Simulation summary

Task: estimate the rVV10 result for 1T-palladium diselenide.
Answer: average DOS within approximately ±0.2 eV of the Fermi level 0.431 states/eV per atom and average Fermi velocity 5.280 10⁵ m/s

Q: What does GGA-PBEsol give for gallium at the silicon position (GaSi) in cubic TiOsRuSi (F-43m) (sublattice concentration 1/8)?
A: The average DOS within approximately ±0.4 eV of the Fermi level is 0.224 states/eV per atom.

Task: estimate the PBEsol+D3(BJ) result for alpha-CuI2O6.
Answer: maximum spin magnetic moment on a single atom 0.582 Bohr magnetons

Task: estimate the AM05 result for a neutral platinum-site vacancy (VPt) in trigonal Hf3Pt2NiAl3 (P31m) (27-atom supercell, referenced to the pure elements) (remark: doubtful: it includes the strain energy of another functional's geometry).
Answer: defect formation energy 3.7 eV

Q: What does GGA-PBEsol give for trigonal BaLaAu2Sn2 (P-3m1)?
A: The lowest ω_opt(Γ) (< 0 if imaginary) is -25.27 1/cm.

Q: What does HSE give for the (100) surface plane of orthorhombic RbBaBr3 (Pmmn) (d_slab = 7.3 Å)?
A: The electron affinity (EA) is 1.4 eV.

Q: What does HISS give for the (110) surface plane of tetragonal Zr2InAl (P4/mmm) (d_slab = 6.5 Å)?
A: The average DOS within approximately ±0.2 eV of the Fermi level is 0.628 states/eV per atom.

Task: estimate the GGA-PBEsol result for cubic NiAlGe (F-43m).
Answer: average DOS within approximately ±0.4 eV of the Fermi level 0.337 states/eV per atom

Q: What does MACE-MPA-0 (machine-learned potential) give for monoclinic Ga8N3P3Sb2 (Cm)?
A: The bulk modulus B is 42 GPa.

Task: estimate the HSE result for Cu substituting for Ni (site 3 of 4) in Fe2CoPt7Ni4 (P4mm) (25% Cu).
Answer: average DOS within approximately ±0.4 eV of the Fermi level 0.389 states/eV per atom, spin polarisation of the electronic states near the Fermi level -41.31 %, total spin moment per cell 15.05 Bohr magnetons and maximum spin magnetic moment on a single atom 3.572 Bohr magnetons

Task: estimate the r²SCAN result for monoclinic Sr3CaPd2Ni2As8 (Cm).
Answer: mean atomic volume 21 Å^3/atom

Task: estimate the r²SCAN result for the (100) surface plane of tetragonal Mg5In2Ga (I4/mmm) (d_slab = 4.5 Å).
Answer: average DOS within approximately ±0.2 eV of the Fermi level 0.380 states/eV per atom

Q: What does SevenNet-l3i5 (machine-learned potential) give for orthorhombic NiCu6Ge (Amm2)?
A: The mean atomic volume is 12 Å^3/atom.

Q: What does r²SCAN give for a neutral carbon-site vacancy (VC) in rhombohedral AgNCO (R-3) (24 atoms/cell)?
A: The total spin moment per cell is 2 Bohr magnetons and the maximum spin magnetic moment on a single atom is 0.497 Bohr magnetons.

Q: What does optB86b-vdW give for calcium at the nickel position (CaNi) in L12 Ni3Sn (Pm-3m) (Ca doping level: 16.7%)?
A: The average DOS within approximately ±0.4 eV of the Fermi level is 0.806 states/eV per atom.

Task: estimate the r²SCAN result for Mn7FePd6Ni2 (C2) (remark: not the ground state; doubtful: it relaxed to a cell whose proportions differ from the given one's by over 8%).
Answer: mean atomic volume 14 Å^3/atom

Q: What does GGA-PBEsol give for the (100) surface plane of tetragonal CeFe2P2 (I4/mmm) (d_slab = 7.6 Å)?
A: The E_vac − EF is 4.1 eV.

Task: estimate the HLE17 result for a freestanding sheet of monoclinic HfSn2PtSe8 (Cm) (2L).
Answer: VBM depth below vacuum 7.2 eV

Q: What does HSE give for TiMo3 (Immm)?
A: The calculated band-gap energy is 0.0 eV.

Task: estimate the evGW0@r2SCAN result for SnSi5 (P1).
Answer: calculated largest Eg near the Fermi energy 0.572 eV and calculated ε(lowest unoccupied) − ε(highest occupied) 0.572 eV

Task: estimate the rMS-RPBEl result for the (11-20) surface plane of rhombohedral Nb2Mo3 (R-3m) (d_slab = 9.0 Å).
Answer: average DOS within approximately ±0.2 eV of the Fermi level 0.751 states/eV per atom

Task: estimate the r²SCAN result for a neutral In-on-Al antisite in In2GaAlP4 (Pc) (32-atom cell).
Answer: average nearest-neighbor outward relaxation at the defect site 0.140 Å and largest displacement magnitude among host-lattice atoms 0.150 Å

Task: estimate the r²SCAN result for cubic PuRh3 (Pm-3m).
Answer: mean atomic volume 16 Å^3/atom
In experiments on it, the volume is 16.51 Å³/atom (diffraction).

Q: What does r²SCAN give for rhenium at the cobalt position (Re_Co) in A15 V3Co (sublattice concentration 1/8)?
A: The a is 4.640 Å, the average distance from the impurity site to the 12 nearest atoms is 2.626 Å and the atomic volume change ΔΩ/Ω0 is 1.569 %.